Simulation summary

Crystal & Space group & Functional & Result & lab value \\
\hline
Li$_{2}$MgHfO$_{4}$ & I-4m2 & DFT-r2SCAN & atomic volume 9.8 Å³ per atom & - \\
MnBe3 & Cmmm & DFT-PBE & formation energy per atom 0.06 eV per atom & - \\
Na$_{2}$MnI$_{4}$ & Pbam & a study of an altermagnet's splitting in HSE06 (with r²SCAN+U+rVV10's k-mesh correction) & mean altermagnetic spin-splitting energy calculated with the HSE06 hybrid functional 0.017 eV & - \\
InGaSe$_{3}$ & R3m & r²SCAN+rVV10 & formation energy per atom -0.67 eV per atom & - \\
YB8 & R-3m & DFT-r2SCAN & total magnetic moment per atom 0.00 Bohr magnetons per atom & - \\
Fe$_{3}$VO$_{6}$ & C2 & r²SCAN+U & calculated density 4.78 g cm⁻³; energy above the convex hull of competing phases 42 meV/atom & - \\
KNaPdO2 & Imm2 & r²SCAN+rVV10 & total magnetic moment per atom 0.00 Bohr magnetons per atom & - \\
Ag$_{3}$SO$_{4}$ & P-3 & r²SCAN+D4 & atomic volume 13.9 Å³ per atom & - \\
Ra$_{2}$AcTaO$_{6}$ & R3 & r²SCANh & total magnetic moment per atom 0.00 Bohr magnetons per atom & - \\
CoFe$_{3}$O$_{6}$ & R3 & DFT-HSE06 & total magnetic moment per atom 0.50 Bohr magnetons per atom & - \\
RbUO$_{3}$Cl & P2$_{1}$/m & DFT-r2SCAN & calculated density 5.30 g cm⁻³; crystal binding energy relative to isolated atoms 5.60 eV per atom & - \\
Na$_{2}$Nb$_{2}$V$_{2}$O$_{11}$ & P1 & a learned potential, on a structure that the potential relaxed and DFT didn't & equilibrium volume V$_{0}$ from ML force field relaxation only (no DFT relaxation) 13.63 Å³ per atom; E$_{f}$ (MLIP energy and geometry, not DFT-relaxed) -2.535 eV per atom; MLIP energy above competing phases (MLIP-relaxed structure, no DFT relaxation) 57 meV/atom & - \\
AgBa$_{2}$TaO$_{6}$ & Fm-3m & DFT-PBE & formation energy per atom -2.20 eV per atom & - \\
Hf$_{3}$TaO$_{4}$N$_{3}$ & R3m & DFT-HSE06 & atomic volume 15.1 Å³ per atom & - \\
InSiSe$_{3}$ & C2/m & DD-RSH-CAM with spin-orbit coupling & computed bandgap difference (lowest direct − fundamental, DD-RSH-CAM) 0.22 eV & - \\
VCrRh$_{6}$ & P6$_{3}$/mmc & DFT-r2SCAN & formation energy per atom -0.26 eV per atom & - \\
LaFeC$_{2}$ & Amm2 & DFT-r2SCAN & calculated density 6.37 g cm⁻³; energy above the convex hull of competing phases 27 meV/atom; crystal binding energy relative to isolated atoms 6.17 eV per atom; electronic density of states at the Fermi level N(E$_{F}$) 0.02 per eV per atom & - \\
LaI$_{3}$ (lanthanum(III) iodide) & P-62m & DFT-PBEsol & computed smallest direct band-gap energy E$_{g}$,dir 2.24 eV & - \\
NaMn$_{2}$AsTe & P4mm & r²SCAN+rVV10 & maximum local magnetic moment 3.98 Bohr magnetons; magnetic polarization J 0.00 T; E(lowest non-FM order) − E(FM) -439 meV per magnetic atom & - \\
MgPd$_{3}$O$_{4}$ & P-43n & LAK & computed electronic band gap from the Lebeda–Aschebrock–Kümmel (LAK) meta-GGA 0.00 eV & - \\
Na2NiP2 & Cmcm & DFT-r2SCAN & atomic volume 19.2 Å³ per atom & - \\
RbInS$_{2}$ & I4/mcm & an optimally tuned hybrid (PBE-based) & tuned amount of Fock exchange in the short range 30.0 %; Wannier function spread (tuning orbital) 2.15 Å² & - \\
La4Rh3Te4 & Imm2 & DFT-PBE & total magnetic moment per atom 0.00 Bohr magnetons per atom & - \\
TlPdF$_{3}$ & Pm-3m & DFT-HSE06 & computed smallest direct band-gap energy E$_{g}$,dir 3.57 eV; calculated density 7.49 g cm⁻³ & density = 7.67 g/cm³ (perovskite, X-ray) \\
K$_{3}$Au$_{3}$As$_{2}$ & R-3m & r²SCAN+rVV10 & formation energy per atom -0.54 eV per atom & - \\
GdVC$_{2}$ & P6$_{3}$/mmc & DFT-r2SCAN & total magnetic moment per atom 1.74 Bohr magnetons per atom & - \\
YPt2Al & Pnma & DFT-PBE & atomic volume 18.5 Å³ per atom & - \\
Yb3LuMg3Al & R-3m & DFT-r2SCAN & compression modulus 40 GPa & - \\
RbBi$_{2}$F$_{7}$ & P-1 & DFT-PBE & atomic volume 19.6 Å³ per atom & - \\
CsLiAu$_{2}$ & Pmmn & DFT-r2SCAN & atomic volume 32.4 Å³ per atom & - \\
A15 Nb$_{3}$Si & - & DFT-r2SCAN & atomic volume 16.6 Å³ per atom & Nb3Si (Pm-3m): volume = 18.79 Å³/atom (diffraction) \\
NaV2F6 & P4/n & PBE+U & formation energy per atom -3.12 eV per atom & - \\